DFT results

orthorhombic Ag2 Mg1 S4 Si1 (Pmn2_1)
functional: PET-OMat-S (machine-learned potential)
Voigt–Reuss–Hill shear modulus: 18.20 GPa
VRH-averaged elastic modulus E: 49.21 GPa
Poisson's ratio (Hill): 0.352
longitudinal acoustic velocity (polycrystalline average): 4.620 km/s
polycrystalline shear wave velocity: 2.210 km/s
Debye temperature Θ_D from the average sound velocity: 263.8 K

trigonal Hf1 Y1 Zr2 (P3m1)
functional: MACE-MPA-0 (machine-learned potential)
Voigt–Reuss–Hill shear modulus: 38.66 GPa
VRH-averaged elastic modulus E: 100.5 GPa
elastic modulus C11: 141.3 GPa
elastic modulus C12: 66.52 GPa
elastic modulus C13: 51.62 GPa
elastic modulus C33: 133.5 GPa

rhombohedral Co3 Pt1 Si4 (R3)
functional: GFN1-xTB (tight binding)
Voigt–Reuss–Hill shear modulus: 49.85 GPa
VRH-averaged elastic modulus E: 134.2 GPa
elastic modulus C11: 221.8 GPa
elastic modulus C12: 123.9 GPa
elastic modulus C13: 110.4 GPa
elastic modulus C33: 186.4 GPa

tetragonal Cd4 S1 Se1 Te2 (P-42m)
functional: Stillinger-Weber (force field)
Voigt–Reuss–Hill shear modulus: 25.43 GPa
VRH-averaged elastic modulus E: 64.90 GPa
elastic modulus C11: 74.79 GPa
elastic modulus C12: 32.49 GPa
elastic modulus C13: 35.69 GPa
elastic modulus C33: 77.49 GPa

Cd2SSe (P-4m2)
functional: r²SCAN+D3(BJ)
Voigt–Reuss–Hill shear modulus: 15.53 GPa
VRH-averaged elastic modulus E: 42.83 GPa
elastic modulus C11: 85.88 GPa
elastic modulus C12: 38.39 GPa
elastic modulus C13: 53.45 GPa

rhombohedral S3 Te1 Zr2 (R-3m)
functional: SevenNet-l3i5 (machine-learned potential)
Voigt–Reuss–Hill shear modulus: 17.26 GPa
VRH-averaged elastic modulus E: 44.92 GPa
elastic modulus C11: 55.59 GPa
elastic modulus C12: 23.57 GPa
elastic modulus C13: 26.91 GPa
elastic modulus C33: 78.10 GPa

cubic N1 Sc1 (Fm-3m), at the lattice parameters of InN
functional: MACE-MPA-0 (machine-learned potential)
Voigt–Reuss–Hill shear modulus: 125.5 GPa
VRH-averaged elastic modulus E: 287.4 GPa
elastic modulus C11: 245.2 GPa
elastic modulus C12: 79.60 GPa
elastic modulus C44: 166.0 GPa
Poisson's ratio (Hill): 0.145

cubic Cl3 Hg1 K1 (Pm-3m)
functional: LAK
Voigt–Reuss–Hill shear modulus: 9.35 GPa
VRH-averaged elastic modulus E: 25.65 GPa
elastic modulus C11: 54.14 GPa
elastic modulus C12: 22.63 GPa
elastic modulus C44: 6.50 GPa

trigonal Ge1 O6 Sb2 (P-31m)
functional: MACE-MPA-0 (machine-learned potential)
Voigt–Reuss–Hill shear modulus: 43.79 GPa
VRH-averaged elastic modulus E: 112.4 GPa
elastic modulus C11: 210.0 GPa
elastic modulus C12: 93.25 GPa
elastic modulus C13: 43.56 GPa
elastic modulus C33: 90.29 GPa

tetragonal Co1 Si2 V1 (P4/mmm)
functional: PET-OMat-S (machine-learned potential)
Voigt–Reuss–Hill shear modulus: 37.17 GPa
VRH-averaged elastic modulus E: 104.4 GPa
Poisson's ratio (Hill): 0.404
longitudinal acoustic velocity (polycrystalline average): 6.294 km/s
polycrystalline shear wave velocity: 2.525 km/s
Debye temperature Θ_D from the average sound velocity: 373.8 K

tetragonal C1 Hf1 N2 Zr2 (I4/mmm)
functional: MACE-MPA-0 (machine-learned potential)
Voigt–Reuss–Hill shear modulus: 167.2 GPa
VRH-averaged elastic modulus E: 414.6 GPa
elastic modulus C11: 492.8 GPa
elastic modulus C12: 190.3 GPa
elastic modulus C13: 127.1 GPa
elastic modulus C33: 516.8 GPa

wurtzite GaN (P63mc)
functional: PET-OMAD-S (machine-learned potential)
Voigt–Reuss–Hill shear modulus: 102.4 GPa
VRH-averaged elastic modulus E: 258.8 GPa
elastic modulus C11: 333.5 GPa
elastic modulus C12: 130.2 GPa
elastic modulus C13: 86.34 GPa
elastic modulus C33: 366.9 GPa
expt.: shear modulus = 118 GPa, Young's modulus = 323 GPa (single crystal, 298 K), C11 = 374 GPa (wurtzite), C12 = 145 GPa (wurtzite, single crystal, bulk), C13 = 106 GPa (single crystal, 300 K), C33 = 398 GPa (wurtzite)

L12 NbCo3 (Pm-3m)
functional: MACE-MPA-0 (machine-learned potential)
Voigt–Reuss–Hill shear modulus: 107.3 GPa
VRH-averaged elastic modulus E: 279.4 GPa
elastic modulus C11: 335.4 GPa
elastic modulus C12: 185.3 GPa
elastic modulus C44: 136.3 GPa
Poisson's ratio (Hill): 0.302

monoclinic Ga1 In1 N5 Sc3 (Cm)
functional: PET-OMat-S (machine-learned potential)
Voigt–Reuss–Hill shear modulus: 108.7 GPa
VRH-averaged elastic modulus E: 272.2 GPa
Poisson's ratio (Hill): 0.252
longitudinal acoustic velocity (polycrystalline average): 7.646 km/s
polycrystalline shear wave velocity: 4.401 km/s
Debye temperature Θ_D from the average sound velocity: 644.1 K

cubic Hf1 Se2 (Pa-3)
functional: PBE+D3(BJ)
Voigt–Reuss–Hill shear modulus: 32.43 GPa
ΔE vs. 1T structure: 292.7 meV atom⁻¹
Poisson's ratio (Hill): 0.343
longitudinal acoustic velocity (polycrystalline average): 4.114 km/s
polycrystalline shear wave velocity: 2.013 km/s
Debye temperature Θ_D from the average sound velocity: 235.8 K

hexagonal Mo7 N8 W1 (P-6m2)
functional: MACE-MPA-0 (machine-learned potential)
Voigt–Reuss–Hill shear modulus: 210.2 GPa
VRH-averaged elastic modulus E: 540.9 GPa
elastic modulus C11: 682.2 GPa
elastic modulus C12: 293.1 GPa
elastic modulus C13: 248.6 GPa
elastic modulus C33: 864.5 GPa

cubic C1 Ge1 O4 (F-43m)
functional: PBEsol
remark: doubtful: two programs disagree under PBEsol
Voigt–Reuss–Hill shear modulus: 28.52 GPa
VRH-averaged elastic modulus E: 80.64 GPa
elastic modulus C44: 38.51 GPa
Poisson's ratio (Hill): 0.414
longitudinal acoustic velocity (polycrystalline average): 8.402 km/s

LaLu2AlO6 (Pmn21)
functional: MACE-MPA-0 (machine-learned potential)
Voigt–Reuss–Hill shear modulus: 50.06 GPa
VRH-averaged elastic modulus E: 132.2 GPa
Poisson's ratio (Hill): 0.321
longitudinal acoustic velocity (polycrystalline average): 4.989 km/s
polycrystalline shear wave velocity: 2.562 km/s
Debye temperature Θ_D from the average sound velocity: 360.4 K

tetragonal Sn1 Te1 Zr1 (P4/nmm)
functional: MACE-MPA-0 (machine-learned potential)
Voigt–Reuss–Hill shear modulus: 48.75 GPa
VRH-averaged elastic modulus E: 123.3 GPa
elastic modulus C11: 135.3 GPa
elastic modulus C12: 79.05 GPa
elastic modulus C13: 48.10 GPa
elastic modulus C33: 163.4 GPa

rhombohedral In1 P1 S1 Zn1 (R3m)
functional: PET-OMAD-S (machine-learned potential)
Voigt–Reuss–Hill shear modulus: 30.25 GPa
VRH-averaged elastic modulus E: 78.79 GPa
elastic modulus C11: 113.1 GPa
elastic modulus C12: 45.30 GPa
elastic modulus C13: 38.48 GPa
elastic modulus C33: 126.9 GPa

tetragonal O4 Si1 Sn1 (P-42_1m)
functional: PBEsol
Voigt–Reuss–Hill shear modulus: 128.9 GPa
VRH-averaged elastic modulus E: 325.5 GPa
elastic modulus C11: 297.4 GPa
elastic modulus C12: 166.8 GPa
elastic modulus C13: 160.6 GPa

CuZnO2 (P3m1)
functional: MACE-MPA-0 (machine-learned potential)
Voigt–Reuss–Hill shear modulus: 24.02 GPa
VRH-averaged elastic modulus E: 67.78 GPa
elastic modulus C11: 167.0 GPa
elastic modulus C12: 123.6 GPa
elastic modulus C13: 96.82 GPa
elastic modulus C33: 172.1 GPa

orthorhombic Li4 O4 Si1 (Cmcm)
functional: MACE-MPA-0 (machine-learned potential)
Voigt–Reuss–Hill shear modulus: 53.91 GPa
VRH-averaged elastic modulus E: 134.4 GPa
Poisson's ratio (Hill): 0.247
longitudinal acoustic velocity (polycrystalline average): 8.286 km/s
polycrystalline shear wave velocity: 4.805 km/s
Debye temperature Θ_D from the average sound velocity: 750.4 K
expt.: Li4 O4 Si1 (P21/m): Young's modulus = 138 GPa (ceramic), Poisson's ratio = 0.24 (polycrystal, 293 K, 10% porosity)

orthorhombic Ag1 As1 Li2 (Cmcm)
functional: PBE
Voigt–Reuss–Hill shear modulus: 13.99 GPa
VRH-averaged elastic modulus E: 37.30 GPa
Poisson's ratio (Hill): 0.333
longitudinal acoustic velocity (polycrystalline average): 3.504 km/s
polycrystalline shear wave velocity: 1.754 km/s
Debye temperature Θ_D from the average sound velocity: 223.7 K

Se (P3121)
functional: PBE+D3(BJ)
Voigt–Reuss–Hill shear modulus: 19.05 GPa
VRH-averaged elastic modulus E: 46.48 GPa
elastic modulus C11: 35.88 GPa
elastic modulus C12: 9.38 GPa
elastic modulus C13: 27.08 GPa
expt.: shear modulus = 9.2 GPa (trigonal, isotropic value for single-crystal data), Young's modulus = 24 GPa, C11 = 18.7 GPa (hexagonal, single crystal, 300 K), C12 = 6.6 GPa (single crystal), C13 = 25.2 GPa (trigonal, single crystal, 298 K)

monoclinic Hf2 N5 Ti2 V1 (C2/m)
functional: MACE-MPA-0 (machine-learned potential)
Voigt–Reuss–Hill shear modulus: 128.1 GPa
VRH-averaged elastic modulus E: 325.9 GPa
Poisson's ratio (Hill): 0.272
longitudinal acoustic velocity (polycrystalline average): 6.688 km/s
polycrystalline shear wave velocity: 3.743 km/s
Debye temperature Θ_D from the average sound velocity: 568.0 K

rhombohedral Bi2 Fe1 O6 Sc1 (R3)
functional: MACE-MPA-0 (machine-learned potential)
Voigt–Reuss–Hill shear modulus: 42.54 GPa
VRH-averaged elastic modulus E: 112.6 GPa
elastic modulus C11: 199.6 GPa
elastic modulus C12: 107.0 GPa
elastic modulus C13: 53.99 GPa
elastic modulus C33: 154.6 GPa

orthorhombic Co2 Fe2 Ni3 Pd1 (Pmm2)
functional: PET-OMat-S (machine-learned potential)
Voigt–Reuss–Hill shear modulus: 85.89 GPa
VRH-averaged elastic modulus E: 203.6 GPa
Poisson's ratio (Hill): 0.185
longitudinal acoustic velocity (polycrystalline average): 4.928 km/s
polycrystalline shear wave velocity: 3.063 km/s
Debye temperature Θ_D from the average sound velocity: 443.9 K

monoclinic Bi3 Ga2 In2 Sb1 (Pm)
functional: MACE-MPA-0 (machine-learned potential)
Voigt–Reuss–Hill shear modulus: 11.07 GPa
VRH-averaged elastic modulus E: 28.42 GPa
Poisson's ratio (Hill): 0.284
longitudinal acoustic velocity (polycrystalline average): 2.168 km/s
polycrystalline shear wave velocity: 1.192 km/s
Debye temperature Θ_D from the average sound velocity: 127.6 K

orthorhombic Ag1 Mo1 (Cmmm)
functional: PET-OMAD-S (machine-learned potential)
Voigt–Reuss–Hill shear modulus: 58.97 GPa
VRH-averaged elastic modulus E: 160.7 GPa

pyrite-type NiAs2 (Pa-3)
functional: PET-OMAD-S (machine-learned potential)
Voigt–Reuss–Hill shear modulus: 53.46 GPa
VRH-averaged elastic modulus E: 140.0 GPa
elastic modulus C11: 214.6 GPa
elastic modulus C12: 76.23 GPa
elastic modulus C44: 44.94 GPa
Poisson's ratio (Hill): 0.309

rhombohedral Cl1 Mn2 P1 (R-3m)
functional: SevenNet-0 (machine-learned potential)
remark: not the ground state
Voigt–Reuss–Hill shear modulus: 12.26 GPa
VRH-averaged elastic modulus E: 34.54 GPa
elastic modulus C11: 101.9 GPa
elastic modulus C12: 54.71 GPa
elastic modulus C13: 35.18 GPa
elastic modulus C33: 115.2 GPa